Compound & Space group & Theory & Average volume per atom [A^3/atom] & lab value \\
\hline
rock-salt SiC & Fm-3m & LDA & 8.1 & SiC (51-layer polytype, R3m): volume 10.34 Å³/atom (diffraction) \\
InAlAsSb & R3m & PBEsol & 28.4 & - \\
cubic ZrN & - & PBE & 12.1 & volume 11.99 Å³/atom (diffraction) \\
AuCu$_2$Sn & Ama2, orthorhombic & PBEsol & 15.8 & - \\
InAg$_2$Sb & Pmm2, orthorhombic & PET-OMAD-S (machine-learned potential) & 21.1 & - \\
Bi$_2$As$_2$Se$_3$Te$_3$ & Cm, monoclinic & PBE+D3(BJ) & 27.5 & - \\
BeF$_2$ & P6$_2$22, hexagonal & SevenNet-l3i5+D3(BJ) (machine-learned potential) & 12.3 & volume 12.43 Å³/atom (diffraction) \\
HfZrN$_2$ & P4/mmm, tetragonal & PET-OMat-S (machine-learned potential) & 11.9 & - \\
AgMgZn & Cmcm, orthorhombic & LDA & 16.7 & - \\
TiN & - & PBE & 9.6 & volume 9.49 Å³/atom (diffraction) \\
CdZn3SeSTe2 & Cm & r²SCAN & 26.2 & - \\
anti-rutile Ti$_2$N & - & SevenNet-0 (machine-learned potential) & 12.4 & volume 12.37 Å³/atom (diffraction) \\
β-Y$_2$Si$_2$O$_7$ & - & TPSS & 13.2 & volume 12.92 Å³/atom (280 K, diffraction) \\
MoAg & P2$_1$/m, monoclinic & PET-OMat-S (machine-learned potential) & 16.7 & - \\
GaBNAs & P-6m2 & r2SCAN+rVV10 & 16.1 & - \\
α-CsPbI3 & Pm-3m & PBE & 52.4 & CsPbI3 (Pnma): volume 44.39 Å³/atom (293 K, diffraction) \\
ZnHgSeTe & R3m, rhombohedral & Stillinger-Weber (force field) & 27.7 & - \\
Ti$_2$GeSi$_3$ & C222$_1$, orthorhombic & PET-MAD-S 1.6 (machine-learned potential) & 14.3 & - \\
FeB-type ZrGe & - & PBEsol & 18.3 & - \\
Al2GaP3 & Cmc21 & PBEsol & 20.6 & - \\
Ti$_2$GeO$_6$ & C222, orthorhombic & PBEsol & 18.8 & - \\
InGaTe2 & P-6m2 & r2SCAN+D3(BJ) & 33.2 & - \\
Pb$_2$ZrSnO$_6$ & Fm$\bar{3}$m, cubic & SevenNet-l3i5 (machine-learned potential) & 14.5 & - \\
Al$_6$As$_2$PSb$_3$ & Cm, monoclinic & PET-OMat-S (machine-learned potential) & 26.3 & - \\
GeSi$_5$ & Imm2, orthorhombic & MACE-MPA-0 (machine-learned potential) & 20.9 & - \\
Ti$_2$Ni$_2$GeSi & P2$_1$/m, monoclinic & PBE & 13.6 & - \\
B$_{12}$AsP & R3m, rhombohedral & PBEsol+D3(BJ) & 8.8 & - \\
InAlPAs & P3m1 & PBE & 24.9 & - \\
CuPt-ordered In2AsSb & R3m & MACE-MPA-0 (machine-learned potential) & 33.0 & - \\
InGaSSe & P6$_3$mc, hexagonal & MACE-MPA-0+D3(BJ) (machine-learned potential) & 26.1 & - \\
B1 NaBr & - & PET-OMat-S (machine-learned potential) & 27.5 & volume 26.64 Å³/atom (diffraction) \\
HfZr3Al12 & Amm2 & r²SCAN & 17.1 & - \\